Simulation summary

Q: What does HSE give for HfPdNiAl (space group P-6m2)?
A: The calculated band gap is 0.00 eV.

Task: estimate the HISS+SOC result for TaNb<sub>2</sub>Mo<sub>8</sub> (space group No. 12).
Answer: calculated band gap 0.00 eV

Q: What does BEEF-vdW give for MoNiAg<sub>2</sub>Al<sub>6</sub> (space group No. 38) (under 6 GPa)?
A: The calculated band gap is 0.00 eV.

Task: estimate the HSE result for AlCo<sub>3</sub> (space group No. 221).
Answer: calculated band gap 0.00 eV

Q: What does HSE give for Rh<sub>4</sub>Ni<sub>3</sub>PtGe<sub>4</sub> (space group No. 215) (under 3 GPa)?
A: The calculated band gap is 0.00 eV.

Q: What does HSE give for Pb6MoW3O18 (space group R3)?
A: The calculated band gap is 3.79 eV.

Q: What does DD-PBE0 give for CsGeSbCl<sub>6</sub> (space group No. 149) (lattice fixed to that of CsGeSbBr<sub>6</sub>)?
A: The calculated band gap is 4.83 eV.

Task: estimate the PBEsol+DMFT result for Heusler NbCo<sub>2</sub>Al (space group No. 225) (-1% [001] uniaxial strain).
Answer: calculated band gap 0.00 eV

Task: estimate the HISS result for PdRu<sub>7</sub>Ge<sub>4</sub> (space group No. 164).
Answer: calculated band gap 0.00 eV

Q: What does GGA-PBEsol give for TaTi<sub>3</sub>V<sub>6</sub>W<sub>2</sub> (space group No. 166) (R-3m ordering, 12% unlike pairs)?
A: The calculated band gap is 0.00 eV.

Q: What does HSE give for CdBAsO<sub>5</sub> (space group No. 152)?
A: The calculated band gap is 3.56 eV.

Task: estimate the GGA-PBEsol result for L12 Fe<sub>3</sub>Pt (space group No. 221) (120° magnetic order).
Answer: calculated band gap 0.00 eV

Task: estimate the HISS result for Mo<sub>3</sub>Co<sub>2</sub>NiSi<sub>3</sub> (space group No. 156) ([1-100] axis strained by +2%, remaining dimensions unchanged).
Answer: calculated band gap 0.00 eV

Q: What does DFT-LDA give for Hg<sub>2</sub>Zn<sub>5</sub>S<sub>5</sub>Se<sub>2</sub> (space group No. 160)?
A: The calculated band gap is 0.59 eV.

Measurements on Mn2O3 (Ia-3) find a band gap of 1.4 eV (film, optical absorptance).
Q: What does GGA-PBEsol give for Mn2O3 (space group Ia-3)?
A: The calculated band gap is 0.00 eV.

Q: What does HSE give for Ta<sub>2</sub>MoSi<sub>2</sub>C<sub>5</sub> (space group No. 156)?
A: The calculated band gap is 0.00 eV.

Q: What does GW (G₀W₀@PBEsol) give for ordered Ta<sub>1.5</sub>Nb<sub>0.5</sub>O<sub>5</sub> (space group No. 1) (-3% [100] uniaxial strain)?
A: The calculated band gap is 4.27 eV.

Q: What does HSEsol give for C<sub>7</sub>H<sub>9</sub>NO<sub>2</sub>Se (space group No. 1) (-1.2% [001] uniaxial strain)?
A: The calculated band gap is 5.15 eV.

Task: estimate the r²SCAN result for Cs<sub>3</sub>FeO<sub>4</sub> (space group No. 139) (remark: doubtful: two programs disagree under PBEsol).
Answer: calculated band gap 0.48 eV

Q: What does vdW-DF give for CsMg2Hg2As3 (space group Pmmm)?
A: The calculated band gap is 0.26 eV.

Task: estimate the HSE result for Ni3ZnO7 (space group R-3) (+2% biaxial strain in the (0001) plane, other dimensions held).
Answer: calculated band gap 2.49 eV

Task: estimate the HSE result for PtCu6 (space group R-3).
Answer: calculated band gap 0.00 eV

Q: What does r²SCAN+D3(BJ) give for SbAlCl<sub>6</sub> (space group No. 12)?
A: The calculated band gap is 3.84 eV.

Task: estimate the DFT-LDA result for Ba2SnTe3 (space group P-3m1).
Answer: calculated band gap 1.31 eV